[r2SCAN+SOC] orthorhombic MgZr4N5 (space group #71): cell volume per atom = 11.8 Å³/atom
[HSE06+D3] C4H5NO3 (space group P212121), at 4 GPa: longest center-to-vertex distance in the H coordination polyhedron = 1.089 Å, volume change = -16.06 %
[vdW-DF3-opt1] monoclinic Y2Cr2Si3 (space group #12): calculated Eg = 0.00 eV
[hybrid DFT (HSE06)] tetragonal CuIn5 (space group #123) (remark: doubtful): electronic density of states near the Fermi level (within about 0.2 eV) = 0.386 states/eV per atom
[OFR2] tetragonal Mn2Cu9Sb (space group #123): magnetic moment per atom = 0.71 Bohr magnetons per atom
[DFT (PBEsol)] tetragonal CaTiN2 (space group #141): formation energy from the elements = -1.37 eV atom⁻¹
[DFT (r2SCAN)] trigonal YSc2S3 (space group #164): formation energy from the elements = -2.16 eV atom⁻¹
[PET-MAD-S 1.6 (machine-learned potential)] tetragonal CaB2S4 (space group #87): cell volume per atom = 18.8 Å³/atom
[DFT (r2SCAN)] monoclinic InBiTe2 (space group #15): density = 6.910 g/cm3, average distance from each atom to its closest neighbor = 2.943 Å, length of lattice vector a = 19.10 Å, lattice constant b = 4.125 Å, c = 7.287 Å, conventional unit cell angle β = 104.2 deg
[DFT (r2SCAN)] HfZrAg (space group P4/nmm): cell volume per atom = 20.8 Å³/atom
[PET-OMAD-S (machine-learned potential)] In5Al3PSb7 (space group Pmm2): cell volume per atom = 31.1 Å³/atom
[hybrid DFT (HSE06)] rhombohedral LaNiO3 (space group #167), (0001) in-plane biaxial strain of -1.5%: electronic density of states near the Fermi level (within about 0.2 eV) = 0.216 states/eV per atom, E_strained − E_unstrained = 5.320 meV/atom, mean in-plane stress σ∥ (positive = tensile) = -5.284 GPa
[PET-OMat-S (machine-learned potential)] orthorhombic TiSe (space group #62), uniaxial strain ∥ [001]: -1.6%: cell volume per atom = 17.5 Å³/atom [lab value: unstrained TiSe (Pnma): volume 17.56 Å³/atom (diffraction)]
[hybrid DFT (HSE06)] tetragonal Na2O (space group #136) (remark: doubtful: it includes the strain energy of another functional's geometry): formation energy from the elements = -1.18 eV atom⁻¹ [lab value: Na2O (α, cubic): formation enthalpy -418 kJ/mol, or -1.44 eV/atom (298 K)]
[DD-RSH-CAM] rhombohedral Pb2SBr2 (space group #166): calculated Eg = 2.33 eV
[DFT (PBEsol)] tetragonal IrNiP (space group #129): cell volume per atom = 11.9 Å³/atom
[r2SCAN+D3(BJ)] CSe2 (space group P42/mnm), at 4 GPa (remark: doubtful): directionally averaged hole effective mass (harmonic mean) = 0.494 m_0
[EAM (force field)] monoclinic Ag5Cu2Au (space group #6) (remark: doubtful: it relaxed to a cell whose proportions differ from the given one's by over 8%): cell volume per atom = 16.0 Å³/atom
[DFT-LDA] trigonal Hf3SSeTe4 (space group #156): electronic density of states near the Fermi level (within about 0.2 eV) = 0.223 states/eV per atom
[SevenNet-l3i5+D3(BJ) (machine-learned potential)] monoclinic ScO2 (space group #12), (001) in-plane biaxial strain of +2.4%: cell volume per atom = 10.9 Å³/atom
[HSE03] Co2Pt2Cu3 (space group C2/m), +1.5% biaxial strain in the (001) plane: magnetic moment per atom = 0.69 Bohr magnetons per atom
[DFT (r2SCAN)] Ba6Bi3N2 (space group I4/mmm), -1% uniaxial strain along [110]: mean ε_trans = 0.256 %
[DFT (r2SCAN)] rock-salt InN (space group Fm-3m), -2.4% biaxial strain in the (001) plane (remark: without LO-TO splitting): ω_max(Γ) = 368 cm⁻¹ [lab value: InN (F-43m): highest zone-centre phonon 457 cm⁻¹ (film, Raman scattering)]
[DFT-LDA] tetragonal NbSnAs (space group #129): electronic density of states near the Fermi level (within about 0.2 eV) = 0.389 states/eV per atom
[DFT (PBEsol)] Nb2CoZn (space group P4/mmm): formation energy from the elements = -0.07 eV atom⁻¹
[optB86b-vdW] monoclinic ordered Ta0.5Nb1.5CoSi2 (space group #5): electronic density of states near the Fermi level (within about 0.2 eV) = 0.639 states/eV per atom
[r2SCAN+rVV10] filled skutterudite EuRu4Sb12: cell volume per atom = 23.8 Å³/atom
[DFT-LDA] InScPt2Ga2 (space group P-3m1): electronic density of states near the Fermi level (within about 0.2 eV) = 0.459 states/eV per atom
[PET-OMAD-S (machine-learned potential)] HgB2GeO6 (space group R-3), -0.75% biaxial strain in the (11-20) plane: cell volume per atom = 9.9 Å³/atom
[hybrid DFT (HSE06)] triclinic ordered AlP0.5As0.5 (space group #1): density = 3.070 g/cm3, average distance from each atom to its closest neighbor = 2.391 Å, length of lattice vector a = 6.823 Å, lattice constant b = 6.824 Å, c = 7.880 Å
[hybrid DFT (HSE06)] orthorhombic InAs (space group #63) (remark: doubtful: it includes the strain energy of another functional's geometry): formation energy from the elements = -0.08 eV atom⁻¹ [lab value: InAs (F-43m): formation enthalpy -58.6 kJ/mol (298 K)]
[r2SCAN-L] orthorhombic ordered YAs0.25P0.5Sb0.25 (space group #74), 62% unlike-species pairs, Imma ordering (remark: doubtful: it includes the strain energy of another functional's geometry): formation energy from the elements = -1.59 eV atom⁻¹